DFT results

| Formula | Symmetry | Case | Method | Remark | Result | measured |
|---|---|---|---|---|---|---|
| MgCdGa4O8 | F-43m | - | DFT-LDA | - | calculated energy band gap 2.40 eV | - |
| trigonal Ge7Sn | P3m1 | (0001) biaxial strain, ε = -1.5% | GFN1-xTB (tight binding) | without LO-TO splitting | highest phonon wavenumber at q = 0 (without LO–TO splitting) 251 cm⁻¹ | Ge0.875Sn0.125 (alloy, diamond cubic, biaxially strained, Fd-3m): highest zone-centre phonon 295 cm⁻¹ (film, 125 K, Raman spectroscopy) |
| 2H-CuAlO2 | P63/mmc | +2% biaxial strain in the (0001) plane, other dimensions held | rigid-ion Morse (force field) | - | ΔE vs. the undeformed cell 9.226 meV atom⁻¹; average of the two in-plane principal stresses (tension taken as positive) 7.186 GPa | - |
| monoclinic Hf3TiAlSi3 | Pm | - | PET-OMAD-S (machine-learned potential) | - | lowest zone-centre optic mode frequency (negative when imaginary) 101.5 cm⁻¹ | - |
| orthorhombic Ho2Ni3Ge5 | Ibam | - | DFT (PBE) | - | formation energy per atom -0.62 eV/atom | - |
| AgAs2 | Pnnm | - | DFT (PBE) | - | formation energy per atom 0.15 eV/atom | - |
| trigonal Ba3ZrPb2O9 | P-3m1 | - | DFT (PBEsol) | - | V/N 15.3 Å^3/atom | - |
| Al2SeS | - | nanosheet, under an in-plane biaxial strain of +2% | DFT (PBEsol) | - | calculated smallest direct gap 2.556 eV | - |
| Mg3Cd2O5 | I4/mmm | -1.2% biaxial strain in the (100) plane | vdW-DF-cx | doubtful | mh* (harmonic average over directions) 0.694 m_e | - |
| cubic AlP | - | - | SevenNet-0 (machine-learned potential) | - | empirically estimated Vickers hardness 4.633 GPa; polycrystalline longitudinal sound velocity 7.415 km/s; transverse wave speed cT in a polycrystalline solid 3.645 km/s; θD from elastic constants 442.8 K | microindentation hardness 5.5 GPa, Debye temperature 687 K (300 K) |
| Sn3SO6 | - | nanosheet | PBE0@PBE | - | calculated energy band gap 3.77 eV | - |
| CrMoO6 | P4/mmm | at 7.5 GPa | r2SCAN meta-GGA | - | calculated energy band gap 0.00 eV | - |